Simulation summary

## trigonal GaAl$_2$P$_3$ (P3m1, trigonal)
GW (G0W0 from LDA) results
computed minimum direct band gap: 2.958 eV

## ordered In0.25Ga0.25Al0.5P (P-42m, tetragonal)
PBEsol results
computed minimum direct band gap: 1.534 eV

## zinc-blende CdTe (F-43m), at 1 GPa
LDA results
computed minimum direct band gap: 0.694 eV
measured: CdTe (zincblende, F-43m) at ambient pressure: band gap = 1.4 eV

## trigonal CaZn$_2$Sb$_2$ (P-3m1, trigonal), -1% (0001) biaxial strain
r2SCAN+D4 results
computed minimum direct band gap: 0.309 eV
measured: unstrained CaZn2Sb2 (P-3m1): band gap = 0.26 eV (polycrystal, thermal gap from the Seebeck maximum)

## antifluorite Li2Te (Fm-3m)
PBE0@PBE results
computed minimum direct band gap: 4.713 eV

## C40 CrSi2 (P6222)
HSEsol results
computed minimum direct band gap: 1.588 eV
measured: smallest direct gap = 0.67 eV (optical absorption)

## MgO (magnesium monoxide)
GW (G0W0 from PBE) results
computed minimum direct band gap: 7.156 eV
measured: band gap = 7.8 eV (magnesia)

## quartz (silicon(IV) oxide) (P3$_1$21, trigonal)
PBE+D3 results
computed minimum direct band gap: 5.981 eV
measured: SiO2 (P42/mnm): optical gap = 8.75 eV (single crystal, 290 K, optical absorption threshold)

## Ga2AlP3 (P3m1)
GW (G0W0 from PBE) results
computed minimum direct band gap: 2.775 eV

## LiF (lithium fluoride), uniaxial strain ∥ [001]: +1%
WC results
computed minimum direct band gap: 9.052 eV
measured: unstrained LiF (Fm-3m): band gap = 13.7 eV (single crystal, direct)

## tetragonal platinous sulfide, -4.5% biaxial strain in (001), no Poisson relaxation
r2SCAN+rVV10 results
computed minimum direct band gap: 0.905 eV
measured: PtS (tetragonal, B17, P42/mmc): band gap = 0.64 eV (polycrystal, thermal gap, p-type)

## tetragonal Ga$_3$P$_2$N (I-4m2, tetragonal)
WC results
computed minimum direct band gap: 0.185 eV

## GaInP2 (P-4m2)
PBE0@PBE results
computed minimum direct band gap: 2.477 eV
measured: Ga0.5In0.5P (alloy, F-43m): band gap = 1.9 eV (298 K, direct, random alloy (disordered Ga/In))

## elpasolite cesium sodium yttrium fluoride (Fm-3m, cubic)
HSE06 results
computed minimum direct band gap: 9.370 eV

## B1 potassium fluoride, +2% (001) biaxial strain
PBEsol+D3(BJ) results
computed minimum direct band gap: 6.151 eV
measured: unstrained KF (rocksalt, Fm-3m): band gap = 10.7 eV

## GaP (gallium monophosphide), -1% (001) biaxial strain
GW (G0W0 from PBEsol) results
computed minimum direct band gap: 2.804 eV
measured: unstrained GaP (F-43m): smallest direct gap = 2.78 eV (E0 end point of the alloy series)

## CaAlSiH (P3m1), -3% biaxial strain in the (0001) plane
GW (G0W0 from PBE) results
computed minimum direct band gap: 1.886 eV

## tetragonal KAuF$_4$ (potassium tetrafluoroaurate(III)) (I4/mcm, tetragonal)
PBEsol results
computed minimum direct band gap: 2.369 eV

## cubic Li$_2$O (dilithium oxide) (Fm-3m, cubic), -3% (001) biaxial strain
HSE06@PBE results
computed minimum direct band gap: 7.548 eV

## AlN (aluminium nitride), -1% (0001) biaxial strain
HSE06 results
computed minimum direct band gap: 5.704 eV
measured: unstrained AlN (wurtzite, P63mc): band gap = 6.23 eV

## ZrSiC2 (R3m)
HSE06@PBE results
computed minimum direct band gap: 1.793 eV

## MgZnO2 (P-6m2), +2% uniaxial strain along [1-100]
HSE06@PBE results
computed minimum direct band gap: 3.786 eV
measured: MgZnO2 (alloy, P63mc): band gap = 4.5 eV (film)

## Nowotny–Juza lithium zinc nitride
LDA results
computed minimum direct band gap: 0.989 eV
measured: band gap = 1.91 eV (at an unstated temperature)

## tetragonal AlBP$_2$ (P-4m2, tetragonal), 10 GPa
HSEsol results
computed minimum direct band gap: 1.194 eV